Simulation summary

- Heusler Co2MnSi (space group Fm-3m): PBE unit-cell parameter a 5.630 Å; vs observed: a = 5.645 Å (Heusler)
- RhGa3 (space group P42/mnm): vdW-DF-cx unit-cell parameter a 6.484 Å, length of lattice vector c 6.579 Å; vs observed: a = 6.481, c = 6.527 Å (powder XRD)